DFT results

At the TM level, Cs5KSbAs [P3m1, No. 156] (superlattice with 2/2 periodicity) (remark: doubtful: it includes the strain energy of another functional's geometry) shows an E_f of -0.36 eV per atom.
According to HSE06, CdPbAsP [P-4, No. 81] (superlattice with 2/2 periodicity) (remark: doubtful: it includes the strain energy of another functional's geometry) has an E_f of 0.01 eV per atom.
At the PBEsol level, ordered TaMo1.5W1.5 [Pmmm, No. 47] (superlattice with 1/1 periodicity) shows an E_f of -0.11 eV per atom.
At the r2SCAN level, Hf2Sc2IrNi2Zn [R3m] (4 + 4 superlattice) shows an E_f of -0.60 eV per atom.
According to optPBE-vdW, BaNi2Ga [R-3m, No. 166] (remark: doubtful: it includes the strain energy of another functional's geometry) has an E_f of -0.35 eV per atom.
According to PET-OMat-S (machine-learned potential), RhPt2AlGa [Cmmm, No. 65] (superlattice with 1/1 periodicity) has an E_f of -0.71 eV per atom.
According to PBEsol, ordered MoAs0.5P0.5 [Pmm2, No. 25] (superlattice with 4/4 periodicity) has an E_f of -0.51 eV per atom.
According to PBEsol, Rb2LaReN4 [I-4, No. 82] has an E_f of -0.65 eV per atom.
According to r2SCAN, NiIn2 [I4/mcm, No. 140] has an E_f of -0.15 eV per atom.
According to r2SCAN-L, Co4PtNi [P6/mmm, No. 191] (remark: doubtful: it includes the strain energy of another functional's geometry) has an E_f of 0.02 eV per atom.
At the PBEsol level, LuAgTe2 [P-3m1, No. 164] shows an E_f of -0.82 eV per atom.
At the rSCAN level, Fe2PtPdSiGe [P4mm, No. 99] (superlattice with 2/2 periodicity) (remark: doubtful: it includes the strain energy of another functional's geometry) shows an E_f of -0.26 eV per atom.
According to HSE06, ScNbN2 [R3m, No. 160] has an E_f of -1.70 eV per atom.
According to mBEEF, HfNbCSe [P-6m2, No. 187] has an E_f of -0.94 eV per atom.
According to HSE06, Sn2CdGeSeSTe2 [Pm] (1 + 1 superlattice) (remark: doubtful: it includes the strain energy of another functional's geometry) has an E_f of -0.25 eV per atom.
According to PBEsol, La2Y2GePTe2 [Cmmm, No. 65] (superlattice with 1/1 periodicity) has an E_f of -1.32 eV per atom.
At the WC level, Ti3Al [P6_3/mmc, No. 194] (remark: doubtful: it includes the strain energy of another functional's geometry) shows an E_f of -0.29 eV per atom. Experiment gives it a formation enthalpy of -100 kJ/mol, or -0.26 eV/atom.
According to PET-OMat-S (machine-learned potential), Y4AlGaSn4 [Pmmn, No. 59] (superlattice with 2/2 periodicity) has an E_f of -0.58 eV per atom.
At the LDA level, D023 TiAl3 [I4/mmm, No. 139] shows an E_f of -0.45 eV per atom. In the lab, TiAl3 (DO22, I4/mmm) shows a formation enthalpy of -146.4 kJ/mol (298 K).
At the r2SCAN+rVV10 level, Ti2Au [I4/mmm, No. 139] (remark: doubtful: it includes the strain energy of another functional's geometry) shows an E_f of -0.38 eV per atom.
At the HSE06 level, AgAlGaS3Br [Cm, No. 8] (superlattice with 1/1 periodicity) shows an E_f of -0.88 eV per atom.
At the BEEF-vdW level, LiNbFePb [F-43m, No. 216] (remark: doubtful: it includes the strain energy of another functional's geometry) shows an E_f of 0.14 eV per atom.
At the SevenNet-0 (machine-learned potential) level, Ti6SnGeN2 [C2/m, No. 12] (superlattice with 2/2 periodicity) shows an E_f of -1.11 eV per atom.
At the SevenNet-l3i5 (machine-learned potential) level, LaTa2Sn2 [I4/mmm] shows an E_f of -0.19 eV per atom.